| crystal | symmetry | case | theory | remark | heat of formation [eV/atom] | experimental value |
|---|---|---|---|---|---|---|
| PbInLuCl6 | P312, No. 149 | - | SevenNet-0 (machine-learned potential) | - | -1.68 | - |
| SnCdPb2Te4 | R-3m, No. 166 | - | DFT-HSE06 | - | -0.40 | - |
| W2MoS6 | P-6m2 | - | optB88-vdW | doubtful: it includes the strain energy of another functional's geometry | -1.04 | - |
| Co3Pd | P-6m2 | - | BEEF-vdW | - | 0.08 | - |
| Mo2Pd2GeSi | Pmc21 | - | r2SCAN+D3(BJ)-ATM | doubtful: it includes the strain energy of another functional's geometry | -0.26 | - |
| TiAg | Imma | - | PET-OMat-S (machine-learned potential) | - | 0.15 | TiAg (P4/nmm): formation enthalpy -3.199 kJ/mol (powder, direct synthesis calorimetry) |
| ZnIrBa2S6 | Fm-3m, No. 225 | - | MACE-MPA-0 (machine-learned potential) | - | -0.82 | - |
| CsKNa2Zn4P4 | I4mm | - | DFT-PBEsol | - | -0.38 | - |
| PtSnS4 | P-4m2, No. 115 | - | LAK | doubtful: it includes the strain energy of another functional's geometry | -0.51 | - |
| CaBaSbBr | R-3m, No. 166 | - | DFT-PBEsol | - | -1.56 | - |
| LaB2C | R-3m, No. 166 | - | DFT-r2SCAN | - | -0.55 | - |
| Al2AgCuS2Te2 | C2, No. 5 | P1 order with 50% unlike pairs | AM05 | doubtful: it includes the strain energy of another functional's geometry | -0.44 | - |
| Sn2Rh | Fm-3m, No. 225 | - | DFT-HSE06 | - | -0.54 | - |
| Na3Ba3Sb2Bi | P-62m, No. 189 | - | DFT (LDA) | - | -0.87 | - |
| WCo2Ge3 | P-4m2, No. 115 | - | DFT-PBEsol | - | -0.19 | - |
| Pb2GaIn9 | P4/mmm, No. 123 | - | PET-OMat-S (machine-learned potential) | doubtful: it relaxed to a cell whose proportions differ from the given one's by over 8% | 0.01 | - |